Calculated properties

r²SCAN gives Tb2MnC4 (space group Ibam) a ρ_calc of 7.41 g/cm3, a signed distance to the hull of all other phases (positive above) of 22 meV per atom and a total density of states (TDOS) at EF of 0.30 per eV per atom.

r²SCAN gives monoclinic Ag2HgSnSe2S2 (space group C2, no. 5) a ρ_calc of 5.96 g/cm3, a signed distance to the hull of all other phases (positive above) of 3 meV per atom and a crystal binding energy relative to isolated atoms of 2.85 eV per atom.

r²SCAN+rVV10 gives Al4SnSb2Se (space group I-42m) an atomic volume of 27.9 Å^3/atom.

r²SCAN gives orthorhombic barium orthosilicate (Ba2SiO4) (space group Pnma, no. 62) a ρ_calc of 4.65 g/cm3, a signed distance to the hull of all other phases (positive above) of 104 meV per atom and a crystal binding energy relative to isolated atoms of 6.01 eV per atom. When it is measured, the density is 5.4 g/cm³.

r²SCAN gives zinc-blende GaAs (space group F-43m) a max. k_t² of 0.4 %, a highest longitudinal piezoelectric charge constant of 2.3 pC/N, a maximum longitudinal piezoelectric stress coefficient of 0.28 C/m2, a maximum effective transverse piezoelectric coefficient e31,f of 0.24 C/m2, a maximum longitudinal piezoelectric voltage coefficient of 19.0 mV m/N and a maximum piezoelectric energy-harvesting FOM (e31,f)²/(ε_0ε_r) of 0.5 GPa.

HSE06 predicts that monoclinic Na2BaSi2O6 (space group P2_1, no. 4) has a calculated direct band gap of 6.07 eV.

OFR2 gives orthorhombic MnNi5 (space group Cmmm, no. 65) a net magnetization of 1.07 μ_B/atom.

r²SCAN+rVV10 predicts that trigonal MgZn2As2(20-21) (space group P-3m1, no. 164) has an E_surf of 0.71 J m-2.

HSE06 predicts that orthorhombic CuScSnS3 (space group Cmc2_1, no. 36) has a heat of formation of -1.11 eV per atom.

r²SCAN+rVV10 predicts that orthorhombic CuIn2AsTe2(010) (space group Imm2, no. 44) has an E_surf of 0.45 J m-2.

r²SCAN gives Zn2SnGeN4 (space group Pmn21) a net magnetization of 0.00 μ_B/atom.

r²SCAN+rVV10 gives monoclinic BaIn4Se7(102) (space group Pc, no. 7) an E_surf of 0.51 J m-2.

r²SCAN predicts that Rh4Zn3As (space group Im-3m) has a ρ_calc of 10.57 g/cm3, a signed distance to the hull of all other phases (positive above) of 32 meV per atom, a crystal binding energy relative to isolated atoms of 4.11 eV per atom and a total density of states (TDOS) at EF of 0.24 per eV per atom.

PBEsol, with HSE06's band energies predicts that LuBiO3 (space group R3c) has an abs(S) at ne = 10¹⁸ cm⁻³ (same model) of 510 μV/K and a conduction-band density-of-states mass from the HSE06 band structure of 2.03 mₑ.

r²SCAN gives orthorhombic PdAg5(151) (space group Cmmm, no. 65) a workfunction of 4.32 eV.

the bands' velocities (r²SCAN, with PBEsol's spin-orbit correction) gives hexagonal scandium monotelluride (ScTe) (space group P6_3/mmc, no. 194) a r2SCAN plasma frequency of 2.22 eV.

r²SCAN gives tetragonal AgBe2AlTe4 (space group I-42m, no. 121) (temperature: 900, carriers: electrons, doping: 19) an n-type power factor anisotropy at 900 K (AMSET, best-axis peak over worst-axis value at the same doping) of 1.3, a peak n-type ZT at 900 K with an assumed lattice thermal conductivity of 1.06, a conduction-band deformation potential of 0.5 eV and an ε∞ used in AMSET of 7.4.

r²SCAN+U predicts that monoclinic Ti2VO4 (space group C2/m, no. 12) has an atomic volume of 11.2 Å^3/atom.

Boltzmann equation in the hybrid HSE06 gives natisite-type Na2TiGeO5 (temperature: 300) an average phonon linewidth-to-frequency ratio at 300 K from the Boltzmann transport equation with HSE06 of 12.24 %.

optB86b-vdW predicts that trigonal InSiS3 (space group P-31m, no. 162) has a net magnetization of 0.00 μ_B/atom.

a symmetry test for polarity (on r²SCAN+rVV10's structure) gives stannite Cu2ZnSiTe4 (space group I-42m) an intrinsic coercive electric field Ec of 0 MV/cm.

DD-r²SCANH with spin-orbit coupling predicts that clinopyroxene magnesium metagermanate has an energy by which the lowest direct gap exceeds the band gap with the DD-r2SCANH functional of 0.13 eV.

ensemble Monte Carlo (on r²SCAN's valleys corrected by HSE06) predicts that MgHgSe2 (space group P-4m2) has an average electron transit velocity for the first 50 nm traveled in a 100 kV/cm field of 3.14 10⁷ cm/s and a drift velocity of electrons in an electric field of 100 kV/cm of 1.01 10⁷ cm/s.

r²SCAN+rVV10 gives tetragonal BaAu2Sn2 (space group P4/nmm, no. 129) a transport spin polarization (negative if minority spins dominate) of 0.00 %, an rms electron velocity at the Fermi level of 7.85 10⁵ m/s, a ħω_p (minimum over directions) of 3.67 eV, a resistivity–MFP product of 16.0 10⁻¹⁶ Ω m², a (ρλ)_min (best transport axis) of 12.9 10⁻¹⁶ Ω m² and a ρλ figure of merit along the least favorable axis of 30.6 10⁻¹⁶ Ω m².

r²SCAN predicts that hexagonal Zr5GaSn3 (space group P6_3/mcm, no. 193) has an atomic volume of 21.4 Å^3/atom. In experiments on Zr5GaSn3 (P63/mcm), the volume is 21.21 Å³/atom (diffraction).

r²SCAN+rVV10 gives orthorhombic Fe5Ir3(110) (space group Cmmm, no. 65) an E_surf of 3.03 J m-2.

r²SCAN with the gap of HSE06, with independent particles gives CsAlTiO4 (space group Imm2) a max. principal optical refractive index extrapolated to zero photon energy of 1.70 and a Wemple–DiDomenico oscillator energy of 10.3 eV.

r²SCAN gives L12 FePd3(221) a workfunction of 4.65 eV.

rev-vdW-DF2 gives tetragonal Ta3Se (space group P4/nmm, no. 129) a heat of formation of -0.35 eV per atom.

r²SCAN predicts that SmZnSn (space group P63/mmc) has an atomic volume of 24.0 Å^3/atom.

r²SCAN+rVV10 gives CaCu5-type SrCu5(30-31) an E_surf of 1.35 J m-2.

r²SCAN gives Ta5N6 (space group P63/mcm) a net magnetization of 0.00 μ_B/atom.